DFT results

LiGaS2 (space group Pna21), (110) surface, 10.1 Å film
functional: HSE06@PBE
calculated smallest direct gap: 2.982 eV
experiment: LiGaS2 (Pna21): optical gap 4.02 eV (at 80 K, from a Tauc plot of absorption, on a single crystal)

β-Ge₃N₄, (0001) slab, 6.2 Å film
functional: PBE0@PBE
calculated smallest direct gap: 3.146 eV

Ga2TeSe (space group Cm)
functional: HSE06@PBE
calculated smallest direct gap: 1.273 eV
experiment: GaTe0.5Se0.5 (alloy, monoclinic, C2/m): band gap 1.8 eV (nanostructure, photoluminescence)

InGa2As3 (space group Imm2)
functional: DFT-LDA
remark: doubtful: the gap is so narrow that the bands may be crossed or inverted
calculated smallest direct gap: 0.078 eV

BiGeSbTe₄ (space group R3m, #160), 2D slab, 1 layer
functional: DFT-LDA
calculated smallest direct gap: 0.615 eV
experiment: bulk BiGeSbTe4 (trigonal, R-3m): band gap 0.2 eV

Cl₄MgNa₂ (space group Pbam, #55), (100) slab, 6.9 Å film
functional: HSE06@PBE
calculated smallest direct gap: 5.308 eV

Sn2S3Se (space group Pmn21), sheet, 2 layers
functional: PBE+D3(BJ)
calculated smallest direct gap: 1.012 eV

As₂Ga₂InP (space group P3m1, #156)
functional: DFT (r2SCAN)
calculated smallest direct gap: 0.439 eV